Calculated properties

compound & system & functional & volume per atom [A^3/atom] & observed \\
\hline
cinnabar (HgS) & -0.75% (11$\bar{2}$0) biaxial strain & HSE06+D3 & 25.1 & unstrained HgS (P3221): volume = 23.55 Å³/atom (diffraction) \\